First-principles data

the RPA on the volume (on PBEsol's orbitals) gives NaGaZrO4 (Pmc21) a volume by the RPA of 11.27 Å³ per atom.
the RPA on the volume (on r²SCAN's orbitals) gives Hf2InB (P63/mmc) a volume by the RPA of 18.74 Å³ per atom.
the RPA on the volume (on PBEsol's orbitals) gives Na2UO4 (Pccn) a volume by the RPA of 15.06 Å³ per atom. As measured, it has a volume of 14.49 Å³/atom (diffraction).
the RPA on the volume (on PBEsol's orbitals) gives ordered K0.5Na0.5OH (P21/m) a volume by the RPA of 12.55 Å³ per atom.
the RPA on the volume (on r²SCAN's orbitals) gives LiBaSb (P63/mmc) a volume by the RPA of 31.13 Å³ per atom. When it is measured, the volume is 31.22 Å³/atom (293 K, diffraction).
the RPA on the volume (on r²SCAN's orbitals) predicts that Fe7Ni5 (Cmmm) has a volume by the RPA of 11.76 Å³ per atom.
the RPA on the volume (on PBEsol's orbitals) gives NaMgBO3 (C2/c) a volume by the RPA of 9.98 Å³ per atom. When it is measured, the volume is 10.02 Å³/atom (295 K, diffraction).
the RPA on the volume (on r²SCAN's orbitals) predicts that rock-salt ThS has a volume by the RPA of 22.88 Å³ per atom. In experiments on it, the volume is 22.93 Å³/atom (diffraction).
the RPA on the volume (on r²SCAN's orbitals) gives Pt2HfSi (Cmcm) a volume by the RPA of 15.83 Å³ per atom.
the RPA on the volume (on r²SCAN's orbitals) gives ordered Rb0.5K0.5OH (P21) a volume by the RPA of 14.72 Å³ per atom.
the RPA on the volume (on r²SCAN's orbitals) predicts that ThMoC2 (Pnma) has a volume by the RPA of 14.13 Å³ per atom.
the RPA on the volume (on r²SCAN's orbitals) gives CaAg4Ga2 (I4/mmm) a volume by the RPA of 18.58 Å³ per atom.
the RPA on the volume (on PBEsol's orbitals) gives Na4OBr2 (I4/mmm) a volume by the RPA of 21.19 Å³ per atom. As measured, Na4OBr2 (I4/mmm) has a volume of 21.77 Å³/atom (diffraction).
the RPA on the volume (on r²SCAN's orbitals) predicts that Sr(OH)2 (Pnma) has a volume by the RPA of 11.63 Å³ per atom.
the RPA on the volume (on r²SCAN's orbitals) predicts that Sc5SbS4 (Immm) has a volume by the RPA of 19.08 Å³ per atom.
the RPA on the volume (on r²SCAN's orbitals) predicts that InAlO3 (R3c) has a volume by the RPA of 10.22 Å³ per atom.